DFT results

Crystal, Space group, Case, Method, Remark, Calculated minimum direct band gap [eV], measured
ordered Mg0.4Cd0.4Zn0.2S(100) surface, "Imm2, orthorhombic", slab thickness = 6.0 Å, HSE06, -, 3.147, -
CsIF(110) surface, "I4/mmm, tetragonal", slab thickness = 6.2 Å, HSE06, -, 3.456, -
In4NP3, -, "(11-20)-oriented film, thickness ~10 Å, Sb replacing the outermost P atoms", HISS, -, 1.481, -
silver monochloride (AgCl), "R3m, rhombohedral", "(11-20)-oriented surface, slab thickness = 6.3 Å", HSE06, -, 3.296, "bulk AgCl (phase not stated): smallest direct gap 5.46 eV (4.2 K, exciton peak plus binding energy, optical absorption)"
Ca2Hf3O8(110) surface, "C2/m, monoclinic", slab thickness = 10.9 Å, HSE06, -, 5.307, -
FrCdI3, "C2/m, monoclinic", -, HSE03, -, 3.637, -
InGaNAs(110) surface, "Pmc2_1, orthorhombic", slab thickness = 13.2 Å, r2SCAN+D4, -, 0.818, -
Sr2HfTe4(010) surface, "Pbam, orthorhombic", slab thickness = 13.1 Å, HSE06, -, 1.445, -
InSiTe3, "P-31m, trigonal", "atomically thin sheet, 2 ML", HSE12s, -, 1.310, -
FrZnAs, "P-6m2, hexagonal", -, MS0, -, 0.306, -
calcium nitride fluoride (Ca2NF), "Fd-3m, cubic", "(001)-oriented surface, slab thickness = 12.3 Å", HSE06, -, 2.128, -
Cd4HgSeTe4, Cm, -, HSE06, -, 0.773, -
CuVO3(010) surface, "Cm, monoclinic", slab thickness = 7.8 Å, PBEsol, doubtful: the gap is so narrow that the bands may be crossed or inverted, 0.026, -
KCaBrI2(100) surface, "P2_1/m, monoclinic", slab thickness = 17.5 Å, SCAN+rVV10, -, 4.443, -
rubidium calcium trichloride (RbCaCl3), "P4/mbm, tetragonal", "(101)-oriented surface, slab thickness = 6.5 Å", PBEsol, -, 4.513, -
BaMgBiF, "P4/nmm, tetragonal", -, HISS+SOC, -, 1.077, "band gap 0.9 eV (LaOAgS-type (1111) tetragonal, powder, diffuse reflectance)"